First-principles data

According to PBE+D3(BJ), the point defect Br_S (next to 3 Re) in SnReS4 [P-6m2] (1 out of 16) has an electronic DOS in a window of about ±0.4 eV centered on the Fermi energy of 0.472 states/eV per atom.
According to GGA-PBE, ordered PbGe0.5Si2.5 [Cmm2] has an electronic DOS in a window of about ±0.4 eV centered on the Fermi energy of 0.112 states/eV per atom.
According to GGA-PBEsol, the point defect Sb_Si (site 5 of 5) in Si4C [I-4m2] (6.25% Sb-doped) has an electronic DOS in a window of about ±0.4 eV centered on the Fermi energy of 0.164 states/eV per atom.
At the SCAN level, the point defect V_Mo^× (site 3 of 5) in ordered W0.125Mo0.875N [Cm] (cell size N_atoms = 32) shows an electronic DOS in a window of about ±0.4 eV centered on the Fermi energy of 0.428 states/eV per atom.
At the GGA-PBEsol level, InAlAsSb [R3m] shows an electronic DOS in a window of about ±0.4 eV centered on the Fermi energy of 0.450 states/eV per atom.
According to LDA, LaCrGe3 [P63/mmc] has an electronic DOS in a window of about ±0.4 eV centered on the Fermi energy of 0.413 states/eV per atom, a DOS spin polarization near EF of -2.52 % and a maximum site-projected spin moment of 1.812 Bohr magnetons. In the lab, LaCrGe3 (P63/mmc) shows an ordered moment of 1.22 μB (hexagonal BaNiO3-type, for Cr, neutron diffraction).
According to LDA, Au2CuSn [P4mm] has an electronic DOS in a window of about ±0.4 eV centered on the Fermi energy of 0.267 states/eV per atom.
According to r²SCAN, stannite-type Cu2FeGeS4 (remark: not the ground state) has an electronic DOS in a window of about ±0.4 eV centered on the Fermi energy of 0.111 states/eV per atom, a DOS spin polarization near EF of -45.36 % and a maximum site-projected spin moment of 3.208 Bohr magnetons. In the lab, it shows an ordered moment of 3.5 μB (for Fe, 4.2 K, powder neutron diffraction).
At the r²SCAN level, the point defect V_N^× (next to 6 Ti) in ordered Hf0.25Ti0.75N [R-3m] (cell size N_atoms = 32) shows an electronic DOS in a window of about ±0.4 eV centered on the Fermi energy of 0.396 states/eV per atom.
According to LDA, the point defect Ti_Mo^× in Ti2MoNi [Fm-3m] (cell size N_atoms = 32) has an electronic DOS in a window of about ±0.4 eV centered on the Fermi energy of 0.797 states/eV per atom.
At the r²SCAN level, TaTiB4 [P6/mmm] shows an electronic DOS in a window of about ±0.4 eV centered on the Fermi energy of 0.233 states/eV per atom.
According to GGA-PBEsol, a neutral Cr vacancy in CrMnO4 [Cmmm] (24-atom cell) has an electronic DOS in a window of about ±0.4 eV centered on the Fermi energy of 0.416 states/eV per atom, a DOS spin polarization near EF of -23.14 %, a total spin moment per cell of 8.171 Bohr magnetons and a maximum site-projected spin moment of 2.329 Bohr magnetons.
At the r²SCAN level, the point defect V_Pd^× in BaPd2As2 [P2/m] (cell size N_atoms = 30) shows an electronic DOS in a window of about ±0.4 eV centered on the Fermi energy of 0.346 states/eV per atom.
At the PW91 level, a neutral W-on-Zr antisite in ZrW2 [Fd-3m] (24-atom cell) shows an electronic DOS in a window of about ±0.4 eV centered on the Fermi energy of 0.503 states/eV per atom.
At the GGA-PBE level, FePd3 [Pmmm] shows an electronic DOS in a window of about ±0.4 eV centered on the Fermi energy of 0.932 states/eV per atom, a DOS spin polarization near EF of -39.21 % and a maximum site-projected spin moment of 3.191 Bohr magnetons. In the lab, FePd3 (Cu3Au type, Pm-3m) shows an ordered moment of 2.73 μB (for Fe, 300 K, neutron diffraction and magnetization).
According to GGA-PBEsol, the point defect Zn_Ni (site 2 of 2) in Ru3IrNi2Al6 [P4mm] (1 out of 4) (remark: doubtful: the average over energy may be far from the value at the Fermi level itself, and can even change the other way) has an electronic DOS in a window of about ±0.4 eV centered on the Fermi energy of 0.353 states/eV per atom.
At the GGA-PBE level, CrTiZrN3 [P3m1] shows an electronic DOS in a window of about ±0.4 eV centered on the Fermi energy of 0.392 states/eV per atom, a DOS spin polarization near EF of -2.27 % and a maximum site-projected spin moment of 2.255 Bohr magnetons.
At the WC level, Sn substituting for Al in GaAlNAs [R3m] (1 in 7) shows an electronic DOS in a window of about ±0.4 eV centered on the Fermi energy of 0.101 states/eV per atom.
At the SCAN level, Ti2AlSi2Ge [C2] shows an electronic DOS in a window of about ±0.4 eV centered on the Fermi energy of 0.516 states/eV per atom.
At the PBE+D3(BJ) level, the point defect As_Te (site 1 of 4) in WSTe [P3m1] (1 out of 12) (remark: doubtful) shows an electronic DOS in a window of about ±0.4 eV centered on the Fermi energy of 0.180 states/eV per atom.
At the GGA-PBEsol level, the point defect Cu_i^× in GeSi3C3Sn [P3m1] (cell size N_atoms = 32) shows an electronic DOS in a window of about ±0.4 eV centered on the Fermi energy of 0.152 states/eV per atom.
According to GGA-PBEsol, Ba3Au2 [R-3] has an electronic DOS in a window of about ±0.4 eV centered on the Fermi energy of 0.844 states/eV per atom.
According to GGA-PBE, PbSiGeC [I212121] has an electronic DOS in a window of about ±0.4 eV centered on the Fermi energy of 0.101 states/eV per atom.
According to GGA-PBEsol, Sn3Ge3P7N [P-6] has an electronic DOS in a window of about ±0.4 eV centered on the Fermi energy of 0.098 states/eV per atom and a highest zone-center phonon frequency of the computed cell of 685.9 cm⁻¹.
According to GGA-PBE, Cd substituting for Al in NiAl [R-3m] (1 in 16) has an electronic DOS in a window of about ±0.4 eV centered on the Fermi energy of 0.522 states/eV per atom.
According to LAK, TaCuAl2 [Fmmm] (remark: doubtful) has an electronic DOS in a window of about ±0.4 eV centered on the Fermi energy of 0.833 states/eV per atom.
According to GGA-PBE, the point defect Re_W in ZrWS3Se [P3m1] (1 out of 4) (remark: doubtful: the average over energy may be far from the value at the Fermi level itself, and can even change the other way) has an electronic DOS in a window of about ±0.4 eV centered on the Fermi energy of 0.294 states/eV per atom.
At the GGA-PBE level, the point defect Nb_W in HfWN2 [P-6m2] (11.1% Nb-doped) shows an electronic DOS in a window of about ±0.4 eV centered on the Fermi energy of 0.148 states/eV per atom.
According to GGA-PBE, Sb substituting for Se (site 3 of 4) in WMoSe2Te2 [Pm] (12.5% Sb) has an electronic DOS in a window of about ±0.4 eV centered on the Fermi energy of 0.314 states/eV per atom.
At the LDA level, a sheet of FeSe shows an electronic DOS in a window of about ±0.4 eV centered on the Fermi energy of 0.726 states/eV per atom.
At the rev-vdW-DF2 level, the point defect Bi_Te (site 2 of 5) in Ge2InSbTe5 [P3m1] (5% Bi-doped) shows an electronic DOS in a window of about ±0.4 eV centered on the Fermi energy of 0.346 states/eV per atom.
According to GGA-PBE, CoNiSi4 [R-3m] has an electronic DOS in a window of about ±0.4 eV centered on the Fermi energy of 0.203 states/eV per atom.